Computed values

Calculations on a two-dimensional structure of SnO2 (tin oxide) with PBE yield a lattice constant a of 3.219 Å and a height between the outermost atoms of 2.018 Å.

With PBEsol, we obtain for a (11-20) slab of Tl2TiF6 (thallium titanium fluoride) (#164) (slab thickness = 5.9 Å) a surface energy of 0.17 J/m².

Calculations on a (100) slab of tetragonal ZrOS (#129) (slab thickness = 9.0 Å) with PBEsol yield an ionization potential of 5.91 eV.

Calculations on a (10-10) slab of wurtzite BN (slab thickness = 11.0 Å) with PBEsol yield an ionization potential of 6.48 eV.

With MACE-MPA-0 (machine-learned potential), we obtain for substitutional Zn on the In site (Zn_In) in InGa2AlO6 (indium gallium aluminum oxide) (#146) (site fraction 1/4) a substitution energy of 1.12 eV.

Calculations on Hf2ZrTiN4 (hafnium zirconium titanium nitride) (#12) with PBEsol yield a theoretical band gap of 0.00 eV.

Calculations on Sn2SiGe3 (#8) with r2SCAN yield a volume of 26.0 Å³ per atom.

With MACE-MPA-0 (machine-learned potential), we obtain for Ge2Sc3BiSe4Te4 (#25) a highest zone-centre vibration of the computed cell of 195.4 cm⁻¹.

With PBEsol, we obtain for VCu3Se2S2 (#35) (remark: doubtful: it includes the strain energy of another functional's geometry) an energy of mixing from Cu3VS4 and Cu3VSe4 in the P-43m structure of -3.275 meV/atom.

With PBE, we obtain for rock-salt LuS (Fm-3m) a volume of 19.5 Å³ per atom. Measurements on it find a volume of 19.21 Å³/atom (diffraction).

With LDA, we obtain for a (10-10) slab of MgZnO2 (magnesium zinc oxide) (#166) (slab thickness = 4.4 Å) (remark: doubtful: it includes the strain energy of another functional's geometry) a surface energy of 2.34 J/m².

Calculations on a (11-20) slab of SnPbSeTe (#160) (slab thickness = 4.4 Å) with PBE yield an ionization potential of 4.64 eV.

With SevenNet-l3i5 (machine-learned potential), we obtain for CdZnO2 (cadmium zinc oxide) (#26) a bulk modulus of 112 GPa.

Calculations on a neutral In antisite on the Ga site (In_Ga) in InGaAlAs3 (indium gallium aluminum arsenide) (#156) (24-site supercell) with PBE yield a mean outward shift of the defect site's first shell of neighbours of 0.119 Å and a largest shift of a host atom of 0.145 Å.

Calculations on TiZrSrBaO6 (#47) with SCAN (remark: doubtful: it includes the strain energy of another functional's geometry) yield an energy of mixing from Ba2ZrTiO6 and Sr2ZrTiO6 in the P4/mmm structure of 3.327 meV/atom.

With PBE, we obtain for the (010) surface of monoclinic NaOH (P21/m) (10.1 Å film) an ionization potential of 4.01 eV.

Calculations on ScF3 (R-3c) with HSEsol yield a theoretical band gap of 8.80 eV.

With r2SCAN, we obtain for a neutral Cu vacancy (V_Cu) in Cu2NF (#115) (relative to the pure elements, supercell of 32 atoms) (remark: doubtful: it includes the strain energy of another functional's geometry) a defect formation energy of 1.29 eV.

Calculations on BiSb3Se2Te4 (Cm) with r²SCAN+D4 (remark: doubtful: the gap is so narrow that the bands may be inverted) yield a mean electron mass of 0.12 electron masses.

Calculations on substitutional Te on the Sb site (Te_Sb) in Ga2InAs2Sb (#156) (site fraction 1/4) with PBE (remark: doubtful: it includes the strain energy of another functional's geometry) yield a substitution energy of 0.05 eV.

With LDA, we obtain for a sheet of Sb4TeS5 an energy of formation of -0.20 eV per atom.

With SevenNet-l3i5 (machine-learned potential), we obtain for the (100) surface of CaMnFeAs2 (I-4m2) (3.8 Å film) a surface energy of 0.98 J/m².

Calculations on SnTaS3Se (#6) with optB88-vdW yield a density of states within about 0.2 eV of the Fermi level of 0.346 states/eV per atom.

Calculations on a (010) slab of Cd3S2Se (#44) (slab thickness = 12.6 Å) with LDA yield an ionization potential of 5.99 eV.